With LDA, we obtain for In3GaTe4 (I-42m) a formation energy of -0.27 eV per atom.
Calculations on beta-Li3AsO4 with PBE yield a formation energy of -1.95 eV per atom. In experiments on it, the formation enthalpy is -1702.4 kJ/mol (298.15 K).
Calculations on SiZr2TiO8 (P-4m2) with PBE yield a formation energy of -2.82 eV per atom.
With PBE, we obtain for the potassium lanthanum titanium oxide KLaTi2O6 (P4/mmm, No. 123) a formation energy of -3.03 eV per atom.
Calculations on Li2BaTa2O7 (I4/mmm) with PBEsol yield a formation energy of -2.88 eV per atom.
With LDA, we obtain for rock-salt YAs (Fm-3m) a formation energy of -1.66 eV per atom. In the lab, YAs (Fm-3m) shows a formation enthalpy of -324 kJ/mol (298 K, thermochemical tables).
Calculations on the tungsten molybdenum oxide W2MoO9 (Cmmm, No. 65) with rSCAN (remark: doubtful: it includes the strain energy of another functional's geometry) yield a formation energy of -2.20 eV per atom.
Calculations on SnSi5 (Imm2) with PBE yield a formation energy of 0.08 eV per atom.
With PBE, we obtain for the scandium indium nitride Sc6InN7 (R-3m, No. 166) (remark: doubtful: it includes the strain energy of another functional's geometry) a formation energy of -1.81 eV per atom.
Calculations on the Co-Pt-Cu compound CoPtCu (I4mm, No. 107) with PBE yield a formation energy of 0.00 eV per atom.
Calculations on Al1 As1 P1 Tl1 (Pmm2, No. 25) with PBEsol+D3 yield a formation energy of -0.15 eV per atom.
With PET-OMat-S (machine-learned potential), we obtain for the Ta-Ag-Sn compound Ta3Ag3Sn2 (P4mm, No. 99) a formation energy of 0.10 eV per atom.
With PBE, we obtain for Mg3Fe4Al2 (P-1) a formation energy of -0.05 eV per atom.
Calculations on the Na-Li-Hg compound NaLiHg (P-6m2, No. 187) with PBE yield a formation energy of -0.19 eV per atom.
Calculations on IrNiSi4 (P4/mmm) with PBE yield a formation energy of -0.44 eV per atom.
With PBE, we obtain for thiospinel Co3S4 a formation energy of -0.44 eV per atom. Experimentally, it has a formation enthalpy of -359.2 kJ/mol (298 K).
With PBE, we obtain for CuPt-ordered In0.5Ga0.5As (R3m, No. 160) a formation energy of -0.27 eV per atom.
Calculations on the Ir-Cu-Al compound Ir2Cu3Al3 (P-6m2, No. 187) with MACE-MPA-0 (machine-learned potential) yield a formation energy of -0.35 eV per atom.
Calculations on the titanium oxide TiO2 (P3221, No. 154) with r2SCAN yield a formation energy of -3.22 eV per atom. Measurements on TiO2 (phase not stated) find a formation enthalpy of -218 kcal/mol (291 K, crystalline).
With LDA, we obtain for ordered AlP0.25As0.75 (P3m1, No. 156) a formation energy of -0.49 eV per atom.
With PBEsol, we obtain for the Zr-Ta compound ZrTa (P-3m1, No. 164) a formation energy of 0.25 eV per atom.
Calculations on ordered Ga0.5Al0.5P (Cm, No. 8) with PW91 (remark: doubtful: it includes the strain energy of another functional's geometry) yield a formation energy of -0.55 eV per atom.
Calculations on the Li-Au-Cu compound LiAuCu (Imma, No. 74) with PET-MAD-S 1.6 (machine-learned potential) yield a formation energy of -0.26 eV per atom.
With r2SCAN, we obtain for As1 In3 P2 (Imm2, No. 44) a formation energy of -0.37 eV per atom.